First-principles data

Within DFT (LDA), 1T-TiSe2 (P-3m1, no. 164) is found to have a volume of 20.1 Å³/atom. In experiments on TiSe2 (P-3m1), the volume is 21.80 Å³/atom (diffraction).
Within DFT-PBEsol, monoclinic GaAlO3 (C2/m, no. 12) is found to have a volume of 10.1 Å³/atom.
Al4BAs5 (R3m, no. 160) was studied in PET-OMat-S (machine-learned potential), where its volume equals 21.7 Å³/atom.
Ti4CN (I-4m2) was studied in MACE-MPA-0 (machine-learned potential), where its volume equals 13.1 Å³/atom.
PdPtCd4MgZn (Fmm2, no. 42) was studied in PET-OMAD-S (machine-learned potential), where its volume equals 17.2 Å³/atom.
WSeS (C2/m, no. 12) was studied in PET-OMAD-S+D3(BJ) (machine-learned potential), where its volume equals 17.8 Å³/atom.
Within PET-OMAD-S (machine-learned potential), δ′-Ti2N (I41/amd) is found to have a volume of 12.3 Å³/atom. As measured, Ti2N (I41/amd) has a volume of 12.58 Å³/atom (diffraction).
ordered Cd0.25Hg0.75S (P-43m, no. 215) was studied in MACE-MPA-0 (machine-learned potential), where its volume equals 26.9 Å³/atom.